When a (21-31) slab of Li<sub>6</sub>CuAl<sub>2</sub> (R-3m, rhombohedral) is calculated with DFT-r2SCAN, the surface energy is 0.77 J/m2. We ran r2SCAN+rVV10 on Ag<sub>2</sub>Al<sub>2</sub>Te<sub>3</sub>Se (C2, monoclinic) and found that its bulk modulus is 52 GPa. We ran HSE06 with spin-orbit coupling where it matters, at 300 K on Sc<sub>2</sub>Ga<sub>4</sub>O<sub>9</sub> (P-3c1, trigonal) and found that its density-of-states mass of the electrons in HSE06 is 0.37 mₑ. When Ra<sub>2</sub>Sc<sub>5</sub>In<sub>3</sub>O<sub>2</sub> (I4/mmm, tetragonal) is calculated with DFT-r2SCAN, the energy of formation is -1.35 eV/atom. When CaSb<sub>2</sub>Br<sub>2</sub> (R-3m, rhombohedral) is calculated with the study of doping limits (r2SCAN+rVV10, against HSE06's band edges), the p-type doping limit above the valence-band top is -0.74 eV and the n-type doping limit below the conduction-band bottom is 0.28 eV. When CoIrGa<sub>2</sub> (P4/mmm, tetragonal) is calculated with DFT-r2SCAN, the energy of formation is -0.30 eV/atom. When a (10-10) slab of IrPb (P6<sub>3</sub>/mmc, hexagonal) (slab: large) is calculated with RPBE, the adsorption energy of O by RPBE is 0.55 eV, the adsorption energy of OOH by RPBE is 4.02 eV and the adsorption energy of O less that of OOH by RPBE is -3.48 eV. We ran r2SCAN+rVV10 on the (010) surface of Ba2SrAs4 (Fdd2) and found that its surface energy is 0.58 J/m2. We ran DFT-r2SCAN on Na<sub>3</sub>CuNb<sub>2</sub>Sb<sub>2</sub>O<sub>12</sub> (P-1, triclinic) and found that its density is 4.90 g/cm³, its energy above competing phases is 31 meV/atom and its cohesive energy is 5.06 eV/atom. We ran DFT-r2SCAN on SrPd3Se4 (Pm-3n) and found that its bulk modulus is 84 GPa. When Li<sub>3</sub>Cu (Fm-3m, cubic) is calculated with DFT-PBEsol, the theoretical band gap is 0.00 eV. We ran r2SCAN+rVV10 on As<sub>2</sub>P<sub>2</sub>S<sub>7</sub> (P2<sub>1</sub>/c, monoclinic) and found that its shear modulus is 6 GPa and its Young's modulus is 16 GPa. When Fe<sub>10</sub>BeZn (P4/mmm, tetragonal) is calculated with DFT-r2SCAN, the energy of formation is 0.00 eV/atom. We ran GW (G0W0@r2SCAN) on ZnGaAlSiN4 (Pc) (start: r²SCAN) and found that its theoretical band gap is 5.15 eV. When GaAl<sub>3</sub>O<sub>6</sub> (I4<sub>1</sub>/amd, tetragonal) is calculated with DFT-HSE06, the net moment is 0.00 μB/atom. Measurements on AgFeO2 (R-3m) find a volume of 12.39 Å³/atom (diffraction). We ran DFT-r2SCAN on delafossite AgFeO<sub>2</sub> (R-3m, rhombohedral) and found that its volume is 12.4 Å³/atom. When Zr<sub>5</sub>Ir<sub>3</sub>Au<sub>7</sub> (I4mm, tetragonal) is calculated with DFT-r2SCAN, the density is 14.71 g/cm³, the energy above competing phases is 50 meV/atom, the cohesive energy is 5.59 eV/atom and the states at Fermi level is 0.50 per eV per atom. We ran r2SCAN+rVV10 on CsPd3Rh3Te12 (P-31m) and found that its volume is 26.7 Å³/atom. When Ag<sub>7</sub>BeCdIn<sub>23</sub>As<sub>16</sub>Se<sub>16</sub> (P-42m, tetragonal) is calculated with HSEsol, the net moment is 0.00 μB/atom. When BeWO4 (F-43m) is calculated with DFT-r2SCAN, the density is 3.58 g/cm³, the energy above competing phases is 45 meV/atom and the cohesive energy is 6.34 eV/atom. When Sc4Bi2O (I4/mmm) is calculated with r2SCAN+rVV10, the theoretical band gap is 0.00 eV. When La2Ru2Al2B (I4/mmm) is calculated with DFT-PBEsol, the shear modulus is 45 GPa and the Young's modulus is 115 GPa. When La<sub>2</sub>Hf<sub>2</sub>O<sub>7</sub> pyrochlore is calculated with DFT-HSE06, the volume is 14.2 Å³/atom. When W3Re2C4 (P63/mmc) is calculated with DFT-r2SCAN, the energy of formation is -0.13 eV/atom. We ran DFT-r2SCAN on B in an interstitial position (B<sub>i</sub>) in ZrAl3-type Pd<sub>3</sub>Tl and found that its binding energy of one added B atom is 0.97 eV, its volume that one added B atom takes up is 9.2 Å³ and its change of the cell's net moment with one B atom added is 0.00 μB. We ran RPBE on La<sub>2</sub>Rh<sub>2</sub>In (P4/mbm, tetragonal) and found that its adsorption energy of N by RPBE is -1.25 eV. We ran DFT-HSE06 on Fe<sub>2</sub>TaAl (I4/mmm, tetragonal) and found that its theoretical band gap is 1.52 eV. We ran a search for hops corrected in HSE06 (with a learned potential, which alone relaxed some or all structures) on Li<sub>10</sub>Mg<sub>9</sub>Ta<sub>4</sub>O<sub>24</sub> (P1, triclinic) and found that its migration barrier for interstitial Cu along the easiest path, by HSE06 is 3.68 eV. When Cs3Sc6O4N4 (P21/m) is calculated with r2SCAN+rVV10, the density is 3.04 g/cm³, the energy above competing phases is 35 meV/atom, the cohesive energy is 5.85 eV/atom and the states at Fermi level is 0.17 per eV per atom. We ran DFT-r2SCAN on LiHgBO<sub>3</sub> (C2/c, monoclinic) and found that its shear modulus is 25 GPa and its Young's modulus is 66 GPa. Experiment gives CoNi (alloy, Fm-3m) an ordered moment of 1.8 μB (for Co, neutron diffuse scattering). Experiment gives CoNi (Fm-3m) a saturation moment per atom of 1.2 μB (extrapolated to 0 K and infinite field, magnetic induction). When CoNi (R-3m, rhombohedral) is calculated with DFT-r2SCAN, the largest atomic moment is 1.93 μB, the magnetisation is 1.39 T, the size of the spin polarisation at Fermi level is 71 % and the lead of parallel spins over the best other order is 25 meV per magnetic atom. When CuSiO3 (P-62m) is calculated with r2SCAN+U+rVV10, the bulk modulus is 77 GPa.